{"compound": "trigonal Cr₄Te₈V", "space_group": "P3̄m1", "system": "titanium dopant on a chromium site (8-fold site), site fraction 1/8", "method": "r2SCAN", "energy of substitution [eV]": -1.28}
{"compound": "tetragonal AgRuSc₄", "space_group": "P4/mmm", "system": "neutral silver vacancy, 24-atom cell, chemical potentials of the pure elements", "method": "optPBE-vdW", "remark": "doubtful: it includes the strain energy of another functional's geometry", "formation enthalpy [eV]": 1.39}
{"compound": "trigonal CoNi₂Pd", "space_group": "P3m1", "method": "EAM (force field)", "VRH shear modulus G [GPa]": 55.53, "Hill-averaged Young's modulus [GPa]": 148.5, "c11 [GPa]": 244.9, "c12 [GPa]": 134.3, "c13 [GPa]": 91.99, "c33 [GPa]": 245.4}
{"compound": "hexagonal PtSrZn (112̄0)", "space_group": "P6̄m2", "system": "slab thickness = 6.5 Å", "method": "r2SCAN+rVV10", "DOS near E_F (about ±0.2 eV) [states/eV per atom]": 0.361}
{"compound": "orthorhombic In₂MgO₄", "space_group": "Imma", "system": "copper dopant on a magnesium site, site fraction 1/4", "method": "r2SCAN", "remark": "doubtful: the k-mesh, or the interpolation on it, may be too coarse", "a-axis lattice constant [Å]": 6.227, "lattice parameter b [Å]": 6.363, "unit-cell edge length c [Å]": 8.859, "average distance from the dopant site to its 6 nearest neighbors [Å]": 2.122, "change in average atomic volume [%]": 0.013}
{"compound": "monoclinic PtSeTe (0 1 0)", "space_group": "P2₁/m", "system": "slab thickness = 9.8 Å", "method": "PBEsol", "DOS near E_F (about ±0.2 eV) [states/eV per atom]": 0.397}
{"compound": "orthorhombic CaO₃Ti", "space_group": "Pnma", "measured": "volume = 11.18 Å³/atom (diffraction)", "method": "r2SCAN", "V/N [Å³ per atom]": 11.2}
{"compound": "monoclinic CaCl₆CsMn (1 0 0)", "space_group": "C2", "system": "slab thickness = 10.4 Å", "method": "HSE06", "surface energy σ [J/m^2]": 0.13}
{"compound": "rhombohedral AlN₂Sc", "space_group": "R3m", "system": "sulfur dopant on a nitrogen site (next to 4 Sc), site fraction 1/16", "method": "PET-OMat-S+D3(BJ) (machine-learned potential)", "energy of substitution [eV]": 1.19}
{"compound": "tetragonal AuPdZr₂", "space_group": "P4/mmm", "method": "SCAN+rVV10", "DOS near E_F (about ±0.4 eV) [states/eV per atom]": 0.951}
{"compound": "Ag2HgSnSe4", "space_group": "Pmn21", "system": "Au substituting for Hg, 1 in 4", "method": "r2SCAN", "energy of substitution [eV]": 1.05}
{"compound": "tetragonal Al₂MoRu₃ (1 1 0)", "space_group": "P4/mmm", "system": "slab thickness = 6.3 Å", "method": "LDA", "DOS near E_F (about ±0.2 eV) [states/eV per atom]": 0.975}
{"compound": "Zr2Br5Cl", "space_group": "Amm2", "system": "neutral Cl vacancy, 32-atom cell", "method": "HSE06+D3(BJ)", "calculated energy gap between occupied and unoccupied states [eV]": 0.000}
{"compound": "β-Cl₃Tc", "system": "neutral chlorine self-interstitial, 32-atom host supercell, Cl-rich regime", "method": "rMS-RPBEl", "remark": "doubtful: it includes the strain energy of another functional's geometry", "formation enthalpy [eV]": 2.69}
{"compound": "orthorhombic AgSSb", "space_group": "Pnma", "system": "phosphorus dopant on a sulfur site, site fraction 1/8", "method": "r2SCAN", "calculated energy gap between occupied and unoccupied states [eV]": 0.000}
{"compound": "hexagonal Au₂Cu", "space_group": "P6̄2m", "system": "neutral copper vacancy (site 2 of 2), periodic cell with 27 atoms", "method": "PBEsol", "DOS near E_F (about ±0.4 eV) [states/eV per atom]": 0.329}